Experiment gives BaCu2GeS4 (P31) at ambient pressure a volume of 21.65 Å³/atom (diffraction). We ran PET-OMat-S (machine-learned potential) on BaCu2GeS4 in P3121, trigonal (P = 1 GPa) and found that its volume is 21.7 Å³/atom.

Measurements on MgTe (P63mc) find a volume of 32.42 Å³/atom (diffraction). When MgTe in P42/mnm is calculated with PET-OMat-S (machine-learned potential), the volume is 36.1 Å³/atom.

As measured, Ni2B (I4/mcm) has a volume of 8.82 Å³/atom (diffraction). When Ni2B in I4/mcm, tetragonal is calculated with HSE03, the volume is 8.5 Å³/atom.

When Ti4Pt4Sn3Si in P-43m, cubic is calculated with DFT (PBEsol), the volume is 18.7 Å³/atom.

We ran rVV10 on InGaI6 in C2, monoclinic and found that its volume is 38.1 Å³/atom.

Measurements on BaZrO3 (Pm-3m) find a volume of 14.73 Å³/atom (diffraction). When BaZrO3 in I4/mcm, tetragonal is calculated with MACE-MPA-0 (machine-learned potential), the volume is 15.4 Å³/atom.

When Sc4InGaC2 in P-6m2 is calculated with DFT (PBEsol), the volume is 17.4 Å³/atom.

Experiment gives unstrained SrSnO3 (Pnma) a volume of 13.07 Å³/atom (diffraction). We ran PBEsol+D3 on SrSnO3 in Cmcm, orthorhombic (uniaxial [100] strain of +0.8%) and found that its volume is 13.3 Å³/atom.